Within r²SCAN, La3Au3BiSb3 [R3c] (temperature: 300) is found to have a c-axis phonon thermal conductivity κ_ph at T = 300 K (Boltzmann transport equation, r²SCAN meta-GGA) of 1.53 W/m·K.
The (012) surface of CuAlSi2As4 [Pc] was studied in r²SCAN, where its specific surface energy equals 0.7 J/m².
Within r²SCAN+rVV10, Cs2MgGeTe4 [I-42m] is found to have a theoretical band gap E_g of 1.2 eV.
NdZn2Ge2 [I4/mmm] was studied in linear response in r²SCAN, where its electron-phonon mass enhancement parameter λ equals 0.84.
Within HSE06, Be3P2 [Ia-3] is found to have a theoretical band gap E_g of 1.5 eV.
The (301) surface of TiPdPb [Pnma] was studied in GGA-PBEsol, where its E_vac − E_F equals 4.1 eV.
Ca2AgNi2(AsO4)3 [C2/c] was studied in r²SCAN+U, where its theoretical minimum direct band gap equals 2.68 eV.
ZnBe2Te3 [I-4m2] was studied in r²SCAN, where its crystallographic density D_x equals 5.26 g/cm3, its decomposition energy ΔE_d (compound minus competing phases) equals 18 meV atom⁻¹ and its cohesion energy equals 3.13 eV/atom.
CaPt5 [P6/mmm] was studied in r²SCAN, where its magnetic moment equals 0.0 Bohr magnetons per atom.
Within r²SCAN, BaMo2O7 [Pa-3] is found to have a volume per atom of 28 Å^3/atom.
The (210) surface of MnP-type PtGe [Pnma] was studied in r²SCAN, where its specific surface energy equals 1.1 J/m².
Within r²SCAN, La2ThGeNb2O12 [C2/c] is found to have a magnetic moment of 0.0 Bohr magnetons per atom.
GaHf2NbO8 [I-42m] was studied in GGA-PBEsol, where its crystallographic density D_x equals 8.55 g/cm3 and its decomposition energy ΔE_d (compound minus competing phases) equals 56 meV atom⁻¹.
Within GGA-PBEsol, Mg5Al6O14 [Pmma] is found to have a magnetic moment of 0.0 Bohr magnetons per atom.
InSiAsSe [R3m] was studied in HSE06, where its p-type Fermi surface complexity factor calculated with the HSE06 hybrid functional equals 4.2, its HSE06 hole effective mass along the lightest direction equals 0.13 m0, its maximum effective mass of holes over all directions with the HSE06 hybrid functional equals 1.84 m0, its smallest HSE06 direct gap between the top two valence bands near the band edge equals 0.90 eV, its assured HSE06 complexity factor for holes equals 4.2 and its assured m*_DOS,h (HSE06) equals 0.88 m0.
Within r²SCAN, at 300 K with vibrations, pyrite-type MnSe2 is found to have a r2SCAN volume at 300 K including vibrational effects of 22.18 Å^3/atom. When it is measured, the volume is 22.02 Å³/atom (diffraction).
Within HSE06, Tl2Pd3Se4 [P21/c] is found to have a theoretical band gap E_g of 0.0 eV.
Zn3GaAl4 [R-3m] was studied in r²SCAN, where its crystallographic density D_x equals 4.97 g/cm3, its decomposition energy ΔE_d (compound minus competing phases) equals 43 meV atom⁻¹, its cohesion energy equals 2.66 eV/atom and its DOS(E_F) equals 0.35 per eV per atom.
BaLaScZrO6 [R3] was studied in HSE06, where its theoretical minimum direct band gap equals 5.60 eV and its theoretical SOC-corrected band gap equals 5.59 eV.
LiBe2AlS4 [I-42m] was studied in r²SCAN, where its volume per atom equals 17 Å^3/atom.
Within DD-r²SCANH with spin-orbit coupling, TlInF6 [P1] is found to have an excess of the smallest direct bandgap over the fundamental bandgap at the DD-r2SCANH level of 0.00 eV.
Cu2SiTe3 [Cc] was studied in r²SCAN, where its volume per atom equals 26 Å^3/atom.
CeHf7O16 [P1] was studied in HSE06, of the electrons alone, at long wavelengths, where its Δn equals 0.047 and its refractive index equals 2.139.
Within r²SCAN, famatinite Cu3SbS4 is found to have a theoretical band gap E_g of 0.0 eV. When it is measured, the band gap is 0.74 eV (famatinite, 298 K).